- VW2AlC2 in P63/mmc: GGA-PBEsol calculated bandgap 0.0 eV
- IrSr2O4 in P4/mmm, no. 123, (100) plane strained biaxially by -3%: DFT-LDA (remark: doubtful: a missing or small moment may come from starting with too little spin, or none) calculated bandgap 0.0 eV [expt.: unstrained IrSr2O4 (layered perovskite, K2NiF4 type, I41/acd): band gap 0.7 eV (77 K, scanning tunnelling spectroscopy)]
- MnCsO2 in Fd-3m, no. 227: r2SCAN+rVV10 net magnetization 1.0 μB per atom
- Ru3Mo2 in P3m1, no. 156, under uniaxial strain of +0.75% in the [0001] direction: GGA-PBEsol average volume per atom 14 Å^3/atom
- Mn2P2O7 in P21/c: GGA-PBEsol formation energy per atom -2.0 eV per atom
- Pt3CoLa2Ge4 in P-4m2, no. 115, alternating spin-up and spin-down (110) planes: r2SCAN meta-GGA density of states within about 0.4 eV of the Fermi energy 0.457 states/eV per atom, maximum local spin moment 1.521 μ_B
- Tl2IrSbO8 in Cmmm, no. 65: SCAN+rVV10 average volume per atom 13 Å^3/atom
- Al2Fe5Cr in I4/mmm, no. 139, under uniaxial strain of -1.2% in the [001] direction: GGA-PBEsol density of states within about 0.2 eV of the Fermi energy 0.881 states/eV per atom, DOS spin polarization near EF 40.45 %, maximum local spin moment 2.248 μ_B, MCA energy (positive for easy-axis anisotropy) -0.005 meV atom⁻¹, magnetocrystalline anisotropy energy density (positive for an easy axis) -0.076 MJ/m³, element-resolved orbital moment for the most magnetic element 0.020 μ_B
- RhThP in F-43m, no. 216: GGA-PBEsol (remark: without LO-TO splitting) highest-frequency Γ mode without LO–TO splitting 211 cm^-1
- LaSiO in R-3m, no. 166: HSE06 hybrid DFT calculated bandgap 1.0 eV
- Mo2ZrO8 in P-3m1, no. 164, under uniaxial strain of +2% in the [11-20] direction: rev-vdW-DF2 cell length a 5.784 Å, unit-cell edge length c 5.561 Å, D_calc 4.130 g/cm3, average nearest-neighbour interatomic distance 1.799 Å, d_min(Mo–first shell) 1.726 Å, first-shell Mo bond distance (max.) 1.804 Å [expt.: unstrained Mo2ZrO8 (monoclinic, C2/c): density 4.771 g/cm³ (powder, X-ray density, X-ray diffraction)]
- ZnSnSSe in R3m, no. 160: GGA-PBEsol average volume per atom 27 Å^3/atom
- C16H8N2 in P-1, at 1.5 GPa: rVV10 calculated Eg^dir 1.296 eV
- fluorite NpO2: rVV10+U (remark: doubtful) longitudinal wave speed cL in a polycrystal 5.338 km/s, aggregate shear-wave velocity VS 2.713 km/s, Debye temperature ΘD from the average sound velocity 375.7 K
- Sn2Mn in I4/mmm, no. 139: GGA-PBEsol (remark: not the ground state) net magnetization 1.1 μB per atom
- SnC in P63mc, +0.8% uniaxial strain along [11-20]: r2SCAN meta-GGA average volume per atom 16 Å^3/atom